Calculated properties

When InSb in Cmcm (+2.4% biaxial strain in the (010) plane) is calculated with r2SCAN meta-GGA, the average volume per atom is 29.7 Å^3/atom. In experiments on unstrained InSb (F-43m), the volume is 34.12 Å³/atom (diffraction).
We ran N12 on HfZr2MoN4 in P3m1 and found that its average volume per atom is 11.0 Å^3/atom.
We ran HSE06+BSE on ZnSiN2 in I-42d (+1% isotropic strain within the (001) plane) and found that its index of refraction n at a wavelength of 589 nm accounting for electron-hole attraction is 2.342. Measurements on ZnSiN2 (Pna21) find a refractive index of 2.179 (film, at 676.4 nm, in the basal plane, TE min guided mode, assumed to be n_x).
When Co2AlGe2 in P-3m1 (+2% isotropic strain within the (0001) plane) is calculated with vdW-DF2, the density of states within about 0.2 eV of the Fermi energy is 0.404 states/eV per atom, the energy relative to the unstrained structure is 5.148 meV atom⁻¹ and the mean in-plane stress σ_∥ (positive = tensile) is 2.822 GPa.
When ThOHF in R-3m is calculated with r2SCAN+D4, the average volume per atom is 12.9 Å^3/atom.
We ran DFT (PBEsol) on FeCo4Mn in P3m1 and found that its second-order elastic constant C13 is 81.22 GPa, its second-order elastic constant C33 is 379.6 GPa, its second-order elastic constant C44 is 102.5 GPa, its maximum site-projected spin moment is 1.791 μ_B, its ν (Hill average) is 0.261 and its longitudinal acoustic velocity (polycrystalline average) is 6.233 km/s.
When Y5Si in C2/m is calculated with PET-OMat-S (machine-learned potential), the lowest zone-center optical phonon frequency (negative if imaginary) is 39.31 cm^-1.
We ran r2SCAN meta-GGA on Pt2CoAl3 in P4/mmm (+1.5% uniaxial strain parallel to [110]) and found that its average volume per atom is 13.4 Å^3/atom.
We ran HSE06 hybrid DFT on stannite Cu2ZnGeSe4 in I-42m (-2.4% uniaxial strain parallel to [100]) and found that its theoretical electronic band gap is 0.85 eV. Experiment gives unstrained Cu2ZnGeSe4 (phase not stated) a band gap of 1.6 eV (direct).
When Y2PtAg in Amm2 is calculated with DFT (PBEsol), the enthalpy of formation is -0.78 eV atom⁻¹.
We ran r2SCAN meta-GGA on Sr4RuN4 in C2/c and found that its enthalpy of formation is -0.57 eV atom⁻¹.
When LiAgSc2Te4 in I-4 is calculated with M11-L (remark: doubtful), the directionally averaged hole effective mass (harmonic mean) is 2.934 m_e.
We ran r2SCAN+D3(BJ) on HfZrSnS6 in R3 and found that its density is 4.674 g/cm³, its avg. NN distance r_NN is 2.554 Å, its a-axis lattice constant is 6.342 Å, its unit cell dimension c is 17.77 Å and its mean bond length between the Zr site and its 6 nearest neighbours is 2.574 Å.
When RuAg4 in R-3m is calculated with DFT (PBEsol), the net magnetic moment μ is 0.14 Bohr magnetons per atom.
We ran DFT (PBEsol) on IrAsTe in Pmn21 and found that its enthalpy of formation is -0.41 eV atom⁻¹.
We ran HSE06 hybrid DFT on Ti3PtB4 in Pmmm (at the lattice parameters of V3PtB4) and found that its density of states within about 0.2 eV of the Fermi energy is 0.239 states/eV per atom.
We ran HSE06+D3(BJ) on ZrSnPtTe6 in Cm and found that its enthalpy of formation is -0.52 eV atom⁻¹.
We ran HISS+SOC on MoWS2Se2 in Cm and found that its theoretical minimum direct band gap is 1.788 eV. Experiment gives MoWS2Se2 (alloy, P63/mmc) an optical gap of 1.74 eV (nanostructure, UV-Vis absorbance).
We ran r2SCAN meta-GGA on Ti2Si3 in Fdd2 and found that its enthalpy of formation is -0.50 eV atom⁻¹.
When In2Al3N2Sb3 in R3m is calculated with r2SCAN meta-GGA, the density of states within about 0.2 eV of the Fermi energy is 0.199 states/eV per atom.
We ran r2SCAN+SOC on LaHf2Zn3In6 in C2/m and found that its enthalpy of formation is -0.26 eV atom⁻¹.
When CaPd3Ge in P4mm is calculated with HSE06 hybrid DFT (remark: without LO-TO splitting), the top zone-centre optical mode is 272 cm^-1.
We ran r2SCAN meta-GGA on Pb4ZnTeSe4 in I4/m and found that its theoretical electronic band gap is 0.47 eV.
We ran N12 on InRhF6 in R-3 (remark: doubtful: it includes the strain energy of another functional's geometry) and found that its enthalpy of formation is -2.08 eV atom⁻¹.
When MgSc3Ru2 in P4/mmm is calculated with PBEsol+SOC (remark: doubtful), the density of states within about 0.2 eV of the Fermi energy is 0.658 states/eV per atom.
When TiNbGaC in P-6m2 is calculated with DFT (PBEsol), the electrical resistivity at 300 K is 28.6 uOhm cm.
We ran mBJ on TiSiO4 in Cmmm and found that its directionally averaged hole effective mass (harmonic mean) is 1.926 m_e.
We ran AK13 on CsLi2Sb in Fm-3m and found that its m_e* is 0.50 m_e.
We ran HSE06 hybrid DFT on Z-phase TaCrN in P4/nmm (-0.75% biaxial strain in the (001) plane) and found that its average volume per atom is 10.8 Å^3/atom.
When Zn4TeSe3 in Cm is calculated with Stillinger-Weber (force field), the Hill-averaged shear modulus G_H is 11.36 GPa, the aggregate Young's modulus Y (VRH) is 32.00 GPa, the highest Γ-point phonon frequency of the simulation cell is 337.2 cm^-1, the ΔE_mix vs. I4/m ZnSe and I4/m ZnTe is 5.716 meV atom⁻¹, the ν (Hill average) is 0.408 and the longitudinal acoustic velocity (polycrystalline average) is 4.230 km/s.
When Sb2Te3 in I41md is calculated with DFT-LDA, the average volume per atom is 33.1 Å^3/atom. Measurements on Sb2Te3 (R-3m) find a volume of 31.97 Å³/atom (302 K, diffraction).
When LuAlNb2O8 in Cm is calculated with WC (remark: doubtful: it includes the strain energy of another functional's geometry), the enthalpy of formation is -3.08 eV atom⁻¹.